Computed values

At the r2SCAN level, Pd2LuSi2 (I4/mmm, no. 139) shows a unit cell dimension a of 4.071 Å, a c of 9.958 Å, a density of 8.936 g/cc and a nearest-neighbor distance averaged over all atoms of 2.509 Å.
As measured, HfSe2 (P-3m1) has a = 3.748 Å (CdI2 type) and a density of 7.46 g/cm³. According to r2SCAN+D3(BJ), CdI2-type HfSe2 has a unit cell dimension a of 3.744 Å, a c of 6.199 Å, a density of 7.425 g/cc, a nearest-neighbor distance averaged over all atoms of 2.662 Å, a shortest bond length from Hf to its first coordination sphere of 2.662 Å and a longest Hf–neighbour distance in the first coordination sphere of 2.662 Å.
According to r2SCAN, AlHf4N4 (I4/m) (at 16 GPa) has a unit cell dimension a of 6.837 Å, a c of 4.426 Å, a density of 12.79 g/cc, a nearest-neighbor distance averaged over all atoms of 2.105 Å, a shortest bond length from Al to its first coordination sphere of 2.061 Å and a longest Al–neighbour distance in the first coordination sphere of 2.061 Å.
According to PBEsol, SrMg2Zn2 (C2/m) has a unit cell dimension a of 11.29 Å, a unit-cell edge length b of 4.242 Å, a c of 5.266 Å, a density of 3.639 g/cc, a nearest-neighbor distance averaged over all atoms of 2.770 Å and a β (conventional cell) of 105.0 deg.
According to r2SCAN, BaCa2SeO6 (R-3) (+1% biaxial strain in the (0001) plane) has a unit cell dimension a of 6.040 Å, a c of 13.71 Å, a density of 4.513 g/cc, a nearest-neighbor distance averaged over all atoms of 2.013 Å, a shortest bond length from Se to its first coordination sphere of 1.823 Å and a longest Se–neighbour distance in the first coordination sphere of 1.823 Å.
According to r2SCAN, CdZn3O2S2 (C2, no. 5) has a unit cell dimension a of 11.13 Å, a unit-cell edge length b of 5.051 Å, a c of 5.134 Å, a density of 5.146 g/cc, a nearest-neighbor distance averaged over all atoms of 2.095 Å and a β (conventional cell) of 115.2 deg.
In experiments on HfSrN2 (R-3m), a = 3.345, c = 17.678 Å (powder X-ray diffraction). At the r2SCAN level, alpha-NaFeO2-type HfSrN2 (R-3m, no. 166) shows a unit cell dimension a of 3.336 Å, a c of 17.71 Å, a density of 8.586 g/cc and a nearest-neighbor distance averaged over all atoms of 2.345 Å.
At the HSE06 level, AlB2P2Sb (P3m1, no. 156) shows a unit cell dimension a of 6.219 Å, a unit-cell edge length b of 3.590 Å, a c of 8.952 Å, a density of 3.860 g/cc, a nearest-neighbor distance averaged over all atoms of 2.123 Å and a nearest-neighbor distance averaged over P atoms of 2.060 Å.
At the r2SCAN level, SnC (P3m1, no. 156) (+1.6% equibiaxial strain in (0001)) shows a unit cell dimension a of 3.624 Å, a c of 29.00 Å, a density of 6.580 g/cc, a nearest-neighbor distance averaged over all atoms of 2.193 Å, a shortest bond length from Sn to its first coordination sphere of 2.190 Å and a longest Sn–neighbour distance in the first coordination sphere of 2.210 Å.
According to r2SCAN, Si4C3Ge (I-42m, no. 121) (ε_[001] = +1.6%, uniaxial) has a unit cell dimension a of 4.647 Å, a c of 9.374 Å, a density of 3.626 g/cc, a nearest-neighbor distance averaged over all atoms of 1.974 Å, a shortest bond length from Ge to its first coordination sphere of 2.242 Å and a longest Ge–neighbour distance in the first coordination sphere of 2.242 Å.
According to r2SCAN, AlIn2PAs2 (Cm, no. 8) has a unit cell dimension a of 7.215 Å, a unit-cell edge length b of 4.170 Å, a c of 10.22 Å, a density of 4.723 g/cc, a nearest-neighbor distance averaged over all atoms of 2.511 Å and an average distance d_avg from Al to the 4 nearest atoms of 2.500 Å.
According to r2SCAN, PdNi3Si4 (Amm2) (-2% biaxial strain in the (100) plane) has a unit cell dimension a of 3.386 Å, a unit-cell edge length b of 6.029 Å, a c of 9.321 Å, a density of 6.891 g/cc, a nearest-neighbor distance averaged over all atoms of 2.297 Å and a shortest bond length from Si to its first coordination sphere of 2.279 Å.
At the r2SCAN level, Au2Pt4CdMg5 (I4/mmm, no. 139) shows a unit cell dimension a of 4.293 Å, a c of 21.36 Å, a density of 11.88 g/cc, a nearest-neighbor distance averaged over all atoms of 2.749 Å, a shortest bond length from Pt to its first coordination sphere of 2.708 Å and a longest Pt–neighbour distance in the first coordination sphere of 3.035 Å.
When NbB (Cmcm) is measured, a = 3.298, b = 8.724, c = 3.166 Å (diffraction, on the paper's own axes). When unstrained NbB (Cmcm) is measured, the density is 7.5 g/cm³ (theoretical (X-ray) density). According to r2SCAN, CrB-type NbB (Cmcm, no. 63) (+3% equibiaxial strain in (010)) has a unit cell dimension a of 3.397 Å, a unit-cell edge length b of 8.637 Å, a c of 3.262 Å, a density of 7.198 g/cc, a nearest-neighbor distance averaged over all atoms of 2.193 Å and a shortest bond length from Nb to its first coordination sphere of 2.453 Å.
At the PBEsol level, AlZnNb4C2 (P-6m2, no. 187) shows a unit cell dimension a of 3.115 Å, a c of 13.65 Å, a density of 7.065 g/cc and a nearest-neighbor distance averaged over all atoms of 2.332 Å.
At the r2SCAN level, PtBa4P (P2/m, no. 10) (-0.5% equibiaxial strain in (010)) shows a unit cell dimension a of 7.845 Å, a unit-cell edge length b of 4.635 Å, a c of 7.990 Å, a density of 4.431 g/cc, a nearest-neighbor distance averaged over all atoms of 3.125 Å and a shortest bond length from P to its first coordination sphere of 3.138 Å.
When WGe2 (β, MoSi2 type, I4/mmm) is measured, a = 3.32, c = 8.192 Å (synthesised at high pressure). When unstrained WGe2 (MoSi2 type, I4/mmm) is measured, the density is 12.1 g/cm³ (X-ray density, Ge-rich limit of homogeneity range, X-ray powder diffraction). According to r2SCAN, WGe2 (I4/mmm) (-2% biaxial strain in the (001) plane) has a unit cell dimension a of 3.257 Å, a c of 8.265 Å, a density of 12.47 g/cc, a nearest-neighbor distance averaged over all atoms of 2.666 Å, a shortest bond length from W to its first coordination sphere of 2.666 Å and a longest W–neighbour distance in the first coordination sphere of 2.790 Å.
At the r2SCAN level, Mo3Nb2Ta (P2/m, no. 10) shows a unit cell dimension a of 2.817 Å, a unit-cell edge length b of 4.483 Å, a c of 7.915 Å, a density of 10.88 g/cc, a nearest-neighbor distance averaged over all atoms of 2.758 Å and an average distance d_avg from Mo to the 8 nearest atoms of 2.787 Å.
At the r2SCAN level, Sc3O (P63/mcm, no. 193) shows a unit cell dimension a of 5.641 Å, a c of 5.319 Å, a density of 3.418 g/cc and a nearest-neighbor distance averaged over all atoms of 2.224 Å.
According to HSE06, Cs4BaSr3Bi4 (I-42m) (+1.6% biaxial strain in the (001) plane) has a unit cell dimension a of 8.440 Å, a c of 17.83 Å, a density of 4.622 g/cc, a nearest-neighbor distance averaged over all atoms of 3.578 Å, a shortest bond length from Ba to its first coordination sphere of 3.506 Å and a longest Ba–neighbour distance in the first coordination sphere of 3.506 Å.
According to HSE06, In3Al2P2As3 (R3m) has a unit cell dimension a of 4.135 Å, a c of 50.83 Å, a density of 4.534 g/cc, a nearest-neighbor distance averaged over all atoms of 2.499 Å, a shortest bond length from In to its first coordination sphere of 2.542 Å and a longest In–neighbour distance in the first coordination sphere of 2.630 Å.
At the r2SCAN+D3(BJ) level, ordered GaTe0.5S0.5 (R3m, no. 160) (under 1 GPa) shows a unit cell dimension a of 3.829 Å, a c of 23.66 Å, a density of 4.961 g/cc, a nearest-neighbor distance averaged over all atoms of 2.452 Å, a shortest bond length from S to its first coordination sphere of 2.406 Å and a longest S–neighbour distance in the first coordination sphere of 2.406 Å.
According to r2SCAN, Al3Ga2InAs4Sb2 (Cm, no. 8) (ε_[100] = -3%, uniaxial) has a unit cell dimension a of 15.04 Å, a unit-cell edge length b of 4.191 Å, a c of 10.06 Å, a density of 4.787 g/cc, a nearest-neighbor distance averaged over all atoms of 2.495 Å and a shortest bond length from Sb to its first coordination sphere of 2.577 Å.
According to r2SCAN+D3(BJ), ordered Zr0.5Ti0.5S2 (P-3m1, no. 164) (-0.75% equibiaxial strain in (0001)) has a unit cell dimension a of 3.521 Å, a c of 11.53 Å, a density of 3.584 g/cc, a nearest-neighbor distance averaged over all atoms of 2.488 Å, a shortest bond length from Ti to its first coordination sphere of 2.444 Å and a longest Ti–neighbour distance in the first coordination sphere of 2.444 Å.
Experimentally, Co3N (P6322) has a density of 7.884 g/cm³ (X-ray density). According to PBEsol, Co3N (P-6m2) has a unit cell dimension a of 2.570 Å, a c of 6.408 Å, a density of 8.643 g/cc and a nearest-neighbor distance averaged over all atoms of 2.055 Å.
At the r2SCAN level, ordered Ge0.5Si0.5C (P-4m2, no. 115) (+2% equibiaxial strain in (001)) shows a unit cell dimension a of 3.220 Å, a c of 4.397 Å, a density of 4.545 g/cc, a nearest-neighbor distance averaged over all atoms of 1.932 Å, a shortest bond length from Ge to its first coordination sphere of 1.986 Å and a longest Ge–neighbour distance in the first coordination sphere of 1.986 Å.
At the r2SCAN level, Li2MgZnH6 (R3) (at 6 GPa) shows a unit cell dimension a of 4.683 Å, a c of 12.55 Å, a density of 2.291 g/cc, a nearest-neighbor distance averaged over all atoms of 1.788 Å, a shortest bond length from Li to its first coordination sphere of 1.809 Å and a longest Li–neighbour distance in the first coordination sphere of 1.974 Å.
At the r2SCAN level, NiV (P21/m, no. 11) shows a unit cell dimension a of 2.479 Å, a unit-cell edge length b of 4.148 Å, a c of 4.535 Å, a density of 7.821 g/cc, a nearest-neighbor distance averaged over all atoms of 2.441 Å and a β (conventional cell) of 93.22 deg.
At the r2SCAN level, LaIn4AgS8 (R3m) shows a unit cell dimension a of 7.789 Å, a c of 19.50 Å, a density of 4.679 g/cc and a nearest-neighbor distance averaged over all atoms of 2.559 Å.
According to r2SCAN, NiIrMnV (Pmmm, no. 47) (remark: doubtful) has a unit cell dimension a of 3.653 Å, a unit-cell edge length b of 3.672 Å, a c of 3.808 Å, a density of 11.60 g/cc and a nearest-neighbor distance averaged over all atoms of 2.590 Å.
At the r2SCAN+D3(BJ) level, Zr3S5Te (P3m1, no. 156) (under 1.5 GPa) shows a unit cell dimension a of 3.689 Å, a c of 17.59 Å, a density of 4.499 g/cc, a nearest-neighbor distance averaged over all atoms of 2.590 Å, a shortest bond length from S to its first coordination sphere of 2.520 Å and a longest S–neighbour distance in the first coordination sphere of 2.569 Å.
According to r2SCAN, Al2Ga3P3Sb2 (Imm2, no. 44) (-3% equibiaxial strain in (001)) has a unit cell dimension a of 3.933 Å, a unit-cell edge length b of 19.73 Å, a c of 5.848 Å, a density of 4.388 g/cc, a nearest-neighbor distance averaged over all atoms of 2.395 Å and a shortest bond length from Sb to its first coordination sphere of 2.564 Å.